Compound  Space group  System  expt.  Functional  Remark  Result
MoI3  C2/m  -  -  DFT-HSE06  -  magnetic moment 0.00 μB per atom
AgAl2S3I  Cm  -  -  DFT-PBEsol  -  B_0 41 GPa
YCd2SbO6  R3, no. 146  -  -  r2SCAN+rVV10  -  m_e* 0.30 m0
MgCdZn2Se4  I-42m  -  -  DFT (LDA)  -  calculated bandgap energy 1.14 eV
barium nickel phosphide (BaNi2P2)  I4/mmm, no. 139  at 3 GPa  BaNi2P2 (I4/mmm) at ambient pressure: band gap = 0 eV (a metal, no gap)  PBEsol+DMFT  -  calculated bandgap energy 0.00 eV
Zr-Ta-Al compound Zr4TaAl  Amm2, no. 38  -  -  DFT-HSE06  -  D(E) averaged from about 0.4 eV below to about 0.4 eV above E_F 0.806 states/eV per atom; isotropic shear modulus μ (Hill approximation) 31.27 GPa; VRH Young's modulus 85.54 GPa; highest Γ-point phonon frequency of the simulation cell 273.0 1/cm; Poisson's ratio ν_H in the Hill approximation 0.368; longitudinal sound velocity v_l (polycrystalline) 4.436 km/s
Rh-Cu-Al compound Rh2Cu3Al3  P-62m, no. 189  -  -  DFT-r2SCAN  -  cell volume per atom 13.5 Å3/atom
CaGa2B2O7  R32, no. 155  at 2 GPa  -  HISS  -  calculated smallest direct gap 6.940 eV
NbRh2Zn  P4/mmm  -  -  DFT-HSE06  -  lowest q = 0 optical phonon frequency ν_opt (minus sign if imaginary) 106.6 1/cm
Mg-Ta-Cu compound MgTaCu2  P4/mmm, no. 123  -  -  HSE03  -  calculated bandgap energy 0.00 eV
tellurium dioxide  C2, no. 5  -  TeO2 (P43212): highest zone-centre phonon = 786 cm⁻¹ (single crystal, 85 K, Raman scattering)  DFT-r2SCAN  doubtful: it relaxed to a cell whose proportions differ from the given one's by over 8%; without LO-TO splitting  highest-frequency Γ mode without LO–TO splitting 783 1/cm
indium tin telluride (InSnTe3)  P-31m, no. 162  -  -  DFT (LDA)  -  cell volume per atom 32.5 Å3/atom
magnesium zinc fluoride (MgZn2F6)  P-31m, no. 162  at 4 GPa  -  DD-RSH-CAM  -  calculated bandgap energy 11.82 eV
In5As4Sb  I-4m2, no. 119  -  -  PET-OMat-S (machine-learned potential)  -  B_0 45 GPa
Sc4Zr2In2ON  I4/mmm, no. 139  -  -  r2SCAN+rVV10  -  calculated bandgap energy 0.00 eV
calcium aluminum niobium oxide (Ca2AlNbO6)  Fm-3m, no. 225  -  -  TM  -  m_e* 0.84 m0
ZrWSe2Te2  P2/m, no. 10  -  -  optB86b-vdW  -  cell volume per atom 24.7 Å3/atom
Mg-Y-Au-Ga compound MgYAuGa  F-43m, no. 216  -  -  DFT-PBEsol  doubtful  D(E) averaged from about 0.2 eV below to about 0.2 eV above E_F 0.335 states/eV per atom; ⟨v_F⟩ 8.340 10⁵ m/s
Sr-Pt-Al-Ga compound Sr2PtAl2Ga  P-6m2, no. 187  -  -  DFT-PBEsol  -  D(E) averaged from about 0.2 eV below to about 0.2 eV above E_F 0.687 states/eV per atom
CaIn2O4  Cmcm  on the lattice of CaSc2O4  -  DFT-r2SCAN  -  mean nearest-neighbour distance 2.132 Å; average distance from the In site to its 6 nearest neighbors 2.161 Å
PtSiS3  C2/m, no. 12  -  -  EV93  -  calculated bandgap energy 1.71 eV
MoPt2-type WPt2  -  +3% biaxial strain in the (001) plane  -  HSE12  -  calculated bandgap energy 0.00 eV
MgZn4S3Se2  R3m  -  -  DFT-r2SCAN  -  lattice parameter along the a axis 3.926 Å; cell parameter along the c axis 48.20 Å; mass density 4.181 g/cm³; mean nearest-neighbour distance 2.380 Å
Sn2GeSSe5  P3m1, no. 156  +3.6% shear strain between [11-20] and [1-100]  -  HSE06+D3(BJ)  -  calculated smallest direct gap 0.975 eV; strain energy 3.799 meV/atom; shear component of the stress tensor 1.462 GPa